DFT results

| Formula | Space group | expt. | Theory | Calculated electronic band gap [eV] |
|---|---|---|---|---|
| Mn2Be6SnAs6 | P-31m | - | r2SCAN meta-GGA | 0.46 |
| InScSb2B3N3Te6 | P3, trigonal | - | HSE06 hybrid DFT | 0.37 |
| Ti2Al2Y2SrBaO12 | Cm, monoclinic | - | DD-RSH-CAM with spin-orbit coupling | 4.87 |
| CdZnO2 | Pmn21 | - | HSE06 hybrid DFT | 1.61 |
| Ga2Hf9MgSb4 | I-42m, tetragonal | - | r2SCAN+rVV10 | 0.00 |
| InAgS2 | R-3m, rhombohedral | InAgS2 (chalcopyrite, I-42d): band gap = 1.9 eV | HSE06 hybrid DFT | 1.98 |
| InPCl8 | I-4, tetragonal | - | r2SCAN+rVV10 | 3.60 |
| BiInO3 | R3c | - | HSE06 hybrid DFT | 4.22 |
| Rh2Si | P-62m | - | r2SCAN meta-GGA | 0.00 |
| Al4Mg3C4S | P63/mmc, hexagonal | - | r2SCAN meta-GGA | 2.15 |
| Ga2SbP | I-42d, tetragonal | - | r2SCAN+rVV10 | 1.24 |
| BeMg4Se5 | I-4, tetragonal | - | HSE06 hybrid DFT | 3.79 |
| Ti7Hf3O20 | P21/c, monoclinic | - | HSE06 hybrid DFT | 3.65 |
| TlZn2AuTe4 | I-42m | - | HSE06 hybrid DFT | 0.36 |
| Au2CdSiS4 | P-4, tetragonal | - | r2SCAN meta-GGA | 3.05 |
| Cs3AsTe4 | Pnma | - | r2SCANh | 1.33 |
| CoScSi | Pnma, orthorhombic | - | r2SCAN meta-GGA | 0.00 |
| Mg6Ge2C3 | Immm, orthorhombic | - | HSE06 hybrid DFT | 0.86 |
| SnP2O7 | P63/m, hexagonal | - | HSE06 hybrid DFT | 6.28 |
| VCs3Se4 | Pnma, orthorhombic | - | r2SCAN meta-GGA | 1.73 |
| zinc-blende AlSb | - | band gap = 1.6 eV | HSEsol | 1.68 |
| TaTiLaSrO4N2 | P1, triclinic | - | HSE06 hybrid DFT | 2.38 |
| Pt3As2Se9 | P31m, trigonal | - | r2SCAN+D4 | 0.86 |
| Be2BaP2 | I4/mmm, tetragonal | - | r2SCAN meta-GGA | 0.48 |